DFT results

GFN1-xTB (tight binding) gives R8 Ge (R-3) (+2.4% biaxial strain in the (0001) plane) a V/N of 23.1 Å³/atom. Experimentally, unstrained Ge (Fd-3m) has a volume of 22.63 Å³/atom (diffraction). rev-vdW-DF2 predicts that AlB3N4 (Pmm2) (at 6 GPa) has a V/N of 8.7 Å³/atom. MACE-MPA-0 (machine-learned potential) predicts that B8 Co1 Fe5 Ni2 (Pm) (uniaxially strained by -1% along [100]) has a V/N of 7.8 Å³/atom. PET-OMat-S (machine-learned potential) gives B2 C3 Hf2 Ti3 (Cm) ((010) biaxial strain, ε = -1%) a V/N of 11.6 Å³/atom.